Calculated properties

Within r2SCAN, Cr2Pd3Ir3 (Fmmm, #69) is found to have a V/N of 14.2 Å³ per atom.

In experiments on unstrained C4N5S3 (P-1), the volume is 13.91 Å³/atom (293 K, diffraction). C4N5S3 (P-1, #2) (-2% [010] uniaxial strain) was studied in r2SCAN+D3(BJ), where its V/N equals 13.4 Å³ per atom.

Within r2SCAN+rVV10, InGaAsSb (P4/mmm, #123) (at p = 1.5 GPa) is found to have a V/N of 22.9 Å³ per atom.

MgSc2GeO6 (P-6m2) was studied in optPBE-vdW, where its V/N equals 11.5 Å³ per atom.

InBiSSe2 (P3m1, #156) was studied in r2SCAN+rVV10, where its V/N equals 26.4 Å³ per atom.

In2Ga3AlAs6 (C222) (-1.5% biaxial strain in the (001) plane) was studied in r2SCAN, where its V/N equals 24.2 Å³ per atom.

Within PBEsol, BaCaRu2O6 (Pmn2_1, #31) (at p = 2.5 GPa) is found to have a V/N of 11.8 Å³ per atom.

In experiments on Sr2CoWO6 (P21/c), the volume is 12.39 Å³/atom (diffraction). strontium cobalt tungstate (I4/m, #87) was studied in SevenNet-l3i5 (machine-learned potential), where its V/N equals 12.9 Å³ per atom.

Within PBEsol, Pt9LiAg2 (P-3m1, #164) (-0.8% isotropic strain within the (0001) plane) is found to have a V/N of 14.8 Å³ per atom.

CrPt4Zn (P4/mmm, #123) was studied in SOGGA11 (remark: not the ground state), where its V/N equals 14.5 Å³ per atom.

Within PBEsol, CmS2 (P21/m) (-0.8% uniaxial strain along [001]) is found to have a V/N of 19.5 Å³ per atom.

Within r2SCAN, Ti2IrSi2 (P4/mbm, #127) is found to have a V/N of 14.6 Å³ per atom.

Measurements on PbHfO3 (Pbam) find a volume of 13.97 Å³/atom (diffraction). Within SevenNet-l3i5 (machine-learned potential), lead hafnate (I4/m, #87) is found to have a V/N of 17.8 Å³ per atom.

Within SevenNet-0+D3(BJ) (machine-learned potential), HfSnS3Se (Pm, #6) is found to have a V/N of 22.4 Å³ per atom.

In the lab, unstrained In2O3 (Ia-3) shows a volume of 12.94 Å³/atom (diffraction). Within SevenNet-l3i5 (machine-learned potential), bixbyite In2O3 (Ia-3) (+0.75% biaxial strain in the (111) plane) is found to have a V/N of 13.8 Å³ per atom.

Ba2UCrO6 (P4/mmm, #123) (P4/mmm ordering, 67% unlike pairs) was studied in MACE-MPA-0 (machine-learned potential), where its V/N equals 15.1 Å³ per atom.

La4Ni6Au2SiGe7 (I-42m, #121) (-1% isotropic strain within the (001) plane) was studied in r2SCAN+rVV10, where its V/N equals 17.4 Å³ per atom.

GeSiC (Ima2) (at 4.5 GPa) was studied in PET-OMat-S (machine-learned potential), where its V/N equals 13.4 Å³ per atom.

LaIr2AsSi (I4mm) was studied in HSE06, where its V/N equals 17.7 Å³ per atom.

C5H5FBrN (P2_1/m, #11) (at p = 6 GPa) was studied in PET-OMat-S+D3(BJ) (machine-learned potential), where its V/N equals 9.3 Å³ per atom.

cesium sodium scandium chloride double perovskite (Fm-3m, #225) (+1% isotropic strain within the (001) plane) was studied in rSCAN, where its V/N equals 29.1 Å³ per atom.

In the lab, unstrained NbO2 (I41/a) shows a volume of 11.72 Å³/atom (diffraction). niobium dioxide (I4_1/amd, #141) (+3% isotropic strain within the (001) plane) was studied in MACE-MPA-0 (machine-learned potential), where its V/N equals 13.3 Å³ per atom.

MgCu2ZnO4 (Pmm2, #25) (Pmm2 ordering, 33% unlike pairs) was studied in PBEsol, where its V/N equals 10.9 Å³ per atom.

HgTl2PbBr4 (C2/m) (-1.5% biaxial strain in the (100) plane) was studied in SevenNet-l3i5 (machine-learned potential) (remark: doubtful: it relaxed to a cell whose proportions differ from the given one's by over 8%), where its V/N equals 38.0 Å³ per atom.